DFT results

Within AM05, CoTe in P63/mmc (remark: doubtful) is found to have a DOS near EF (about ±0.2 eV) of 0.933 states/eV per atom and an average electron speed at the Fermi level of 3.023 10⁵ m/s. Within DFT (PBEsol), GeSi15 in Amm2 (-1.6% biaxial strain in the (010) plane) is found to have a calculated minimum direct energy gap of 0.186 eV. spinel Co3O4 (-0.75% biaxial strain in the (111) plane) was studied in DFT (PBEsol) (remark: not the ground state), where its net magnetization equals 0.4 μB/atom. Within DFT (PBEsol), VPbS2 in P63/mmc is found to have a volume per atom of 19 Å^3/atom. Within rev-vdW-DF2, Ga3B3N5As in P3m1 is found to have a formation energy from the elements of -0.5 eV atom⁻¹. LaCoO3 in Imma (no spin) was studied in DFT (PBEsol), where its volume per atom equals 11 Å^3/atom. In the lab, LaCoO3 (Pm-3m) shows a volume of 11.15 Å³/atom (diffraction). K2SbNbO6 in P4/mmm was studied in DFT (PBEsol) (remark: doubtful), where its orientationally averaged effective hole mass (harmonic average) equals 1.211 m0. Within DFT (PBEsol), KAg2PS4 in I-42m (at 4 GPa) is found to have a relative change in volume ΔV/V0 of -8.277 %. Ga2AlP3 in P3m1 was studied in r2SCAN+D3(BJ), where its calculated minimum direct energy gap equals 2.227 eV. HfPtS4 in P2/m (+2% biaxial strain in the (100) plane, other dimensions held) was studied in PBE+D3(BJ), where its calculated minimum direct energy gap equals 0.951 eV. Sc2Co12P7 in P-6 was studied in DFT (PBE), where its lattice parameter a equals 8.921 angstrom and its cell length c equals 3.517 angstrom. As measured, Sc2Co12P7 (P-6) has a = 8.973, c = 3.531 Å (X-ray diffraction). Within rev-vdW-DF2, Ge4Se3Te in Pm (-3% biaxial strain in the (001) plane) is found to have a volume per atom of 24 Å^3/atom. Within DFT (PBEsol), GeSiO4 in Cmmm (remark: without LO-TO splitting) is found to have a top zone-centre optical mode of 872 cm^-1. HfZrS2Se2 in Pm (+2.4% uniaxial strain along [010]) was studied in PBE+D3(BJ), where its calculated band gap equals 0.5 eV. PbZnSeTe in Fmmm (at 6 GPa) was studied in DFT (PBEsol), where its first-shell Pb bond distance (max.) equals 2.950 angstrom and its relative change in volume ΔV/V0 equals -17.30 %. ScTi4TaGa8 in C2/m (-1% uniaxial strain along [001]) was studied in PET-MAD-S 1.6 (machine-learned potential), where its strain energy equals 0.768 meV/atom and its applied uniaxial stress (σ > 0 for tension) equals -1.508 GPa. Fe2CoNi in Pmm2 was studied in r2SCAN+rVV10, where its net magnetization equals 2.0 μB/atom. Within DFT (PBE), Ti2TaNbRu4 in P4/mmm (+1% uniaxial strain along [110]) is found to have a volume per atom of 15 Å^3/atom. Within PET-OMAD-S+D3(BJ) (machine-learned potential), Mo2Se3Te in P3m1 (-3% biaxial strain in the (0001) plane) is found to have a volume per atom of 19 Å^3/atom. TaNbMo2 in Pmmm (+1.5% shear strain between [010] and [001]) was studied in DFT (PBE), where its DOS near EF (about ±0.2 eV) equals 0.641 states/eV per atom, its average electron speed at the Fermi level equals 6.906 10⁵ m/s, its strain energy equals 1.209 meV/atom and its σ_shear equals 1.556 GPa. Within r2SCAN meta-GGA, wurtzite GaSb in P63mc (+1% biaxial strain in the (10-10) plane) is found to have a volume per atom of 29 Å^3/atom. Within PBE+U, Eu2RuSi3 in P6/mmm is found to have a volume per atom of 22 Å^3/atom. low-cristobalite AlPO4 in C2221 was studied in HSEsol, where its calculated band gap equals 7.3 eV. Experimentally, AlPO4 (phase not stated) has an optical gap of 8.1 eV. Within DFT (PBEsol), CoPtCu in P3m1 (+4.5% biaxial strain in the (0001) plane) is found to have a DOS near EF (about ±0.2 eV) of 1.127 states/eV per atom, an average electron speed at the Fermi level of 3.012 10⁵ m/s, a spin polarisation of the electronic states near the Fermi level of -64.60 % and a max. atomic spin moment ms of 1.843 μ_B.